K2WO4 (C2/m) by r2SCAN+D3 → a 12.301 angstrom, b 6.031 angstrom, lattice parameter c 7.465 angstrom, interaxial angle β 115.38 °; vs measured: a = 12.39, b = 6.105, c = 7.56 Å (crystal structure determination, on the paper's own axes)
Li2PbGeS4 (I-42m), on the r2SCAN structure by G0W0 and the Wannier-Mott model, for the lowest exciton, which may be dark or indirect (remark: with the binding by the Wannier–Mott model) → theoretical Eg^opt 3.46 eV; vs measured: band gap 2.41 eV (tetragonal)
TiB (Pnma) by r2SCAN0 → magnetization M 0.0 μB per atom
chalcopyrite AgFeSe2, on the r2SCAN structure by G0W0@r2SCAN+U → theoretical bandgap 1.7 eV; vs measured: band gap 0.23 eV (chalcopyrite)
Lu2O3 (Ia-3) by BEEF-vdW → incompressibility 145 GPa; vs measured: bulk modulus 139.74 GPa (Mn2O3 type, polycrystal, 293 K, adiabatic, 96% dense, resonance)
Ti3GeC2 MAX phase by BLYP → single-crystal elastic constant C33 290 GPa, single-crystal elastic constant C44 106 GPa, single-crystal elastic constant C66 117 GPa
Ba3NiTa2O9 (P-3m1) by r2SCAN+D3 → a 5.740 angstrom, lattice parameter c 7.062 angstrom; vs measured: a = 5.755, c = 7.075 Å (diffraction)
matlockite-type BiOBr by HSE06, corrected for spin-orbit coupling → theoretical smallest direct gap 3.29 eV; vs measured: smallest direct gap 3.0 eV (293 K, optical absorption)
chalcopyrite LiGaTe2 by r2SCAN → a 6.377 angstrom, lattice parameter c 11.821 angstrom; vs measured: a = 6.338, c = 11.701 Å (chalcopyrite, 300 K, powder XRD)
Zn2Mo3O8 (P63mc), on the r2SCAN+U structure by LC-ωPBE → theoretical bandgap 8.4 eV; vs measured: band gap 1.75 eV (polar hexagonal A2Mo3O8 (kamiokite type), single crystal, optical transmittance)
B1 RbH by HSEsol → cell volume per atom 26 A^3/atom; vs measured: volume 27.35 Å³/atom (298 K, diffraction)
alpha-Bi2Te3 by B3LYP (remark: it relaxed far from the starting structure) → cell volume per atom 51 A^3/atom; vs measured: volume 33.95 Å³/atom (diffraction)
chalcopyrite AgGaS2 (I-42d) by r2SCAN+D3 → static dielectric constant ε0 9; vs measured: static permittivity 8.41 (average over crystal directions)
BaTi4O9 (Pmmn) by HSE06 → ΔHf -3.2 eV/atom
LaCuOS (P4/nmm) by HSE06 → theoretical bandgap 3.0 eV; vs measured: band gap 3.1 eV (ZrCuSiAs type)
dysprosium gallium garnet (Dy3Ga5O12) by B3LYP → cell volume per atom 12 A^3/atom; vs measured: volume 11.65 Å³/atom (300 K, diffraction)
wüstite (FeO) by PBE → m_spin(Fe) 3.32 Bohr magnetons; vs measured: ordered moment 4.03 μB (for Fe, for the composition Fe₀.₉₉O, at 8 K, by neutron diffraction, on a powder)
skutterudite IrAs3 by r2SCAN → energy required to separate the solid into free neutral atoms 4.43 eV/atom
Ag8GeS6 (Pna21) by SCAN (remark: it relaxed far from the starting structure) → a 15.137 angstrom, b 7.482 angstrom, lattice parameter c 10.572 angstrom; vs measured: a = 15.149, b = 7.476, c = 10.589 Å (diffraction, on the paper's own axes)
antifluorite Na2Te by r2SCAN → theoretical bandgap 2.7 eV
SrSeO4 (P21/c) by optB88-vdW → a 6.902 angstrom, b 7.381 angstrom, lattice parameter c 8.701 angstrom, interaxial angle β 127.13 °; vs measured: b = 7.34 Å (single crystal, single-crystal X-ray diffraction, on the paper's own axes)
CsBi3Se5 (Pnma) by optB86b-vdW → ΔHf -0.6 eV/atom
InN by RPBE → incompressibility 112 GPa; vs measured: bulk modulus 144 GPa (wurtzite, X-ray diffraction)
cubic Hf3N4 by vdW-DF-cx → cell volume per atom 11 A^3/atom; vs measured: volume 10.75 Å³/atom (diffraction)
NaCl-type CaSe by HSE06 → theoretical smallest direct gap 4.05 eV; vs measured: smallest direct gap 4.9 eV
211 MAX phase Nb2AlC by vdW-DF3-opt2 → G (polycrystalline average) 118 GPa, E_iso 290 GPa, isotropic Poisson ratio ν 0.233, single-crystal elastic constant C11 321 GPa, single-crystal elastic constant C12 96.3 GPa, single-crystal elastic constant C13 123 GPa; vs measured: shear modulus 117 GPa (polycrystal, ultrasonic speeds of sound), Young's modulus 286 GPa, Poisson's ratio 0.21
tetragonal BaWO4 by PBEsol → optical permittivity ε_opt 3.55
ε-FeSi (P213) by PBE → ΔHf -0.5 eV/atom; vs measured: formation enthalpy -0.416 eV/atom (298 K)
scheelite-type PbMoO4 by revTPSS → ΔHf -1.8 eV/atom; vs measured: formation enthalpy -1049 kJ/mol (tetragonal)
half-Heusler TiNiSb by r2SCAN (remark: in its own antiferromagnetic order) → magnetization M 0.0 μB per atom
filled skutterudite CeOs4P12 by PBE → incompressibility 176 GPa; vs measured: bulk modulus 150 GPa (filled skutterudite, LaFe4P12 type, x-ray diffraction)
FeB-type LaSi (Pnma) by r2SCAN+D4 → cell volume per atom 26 A^3/atom; vs measured: volume 25.16 Å³/atom (diffraction)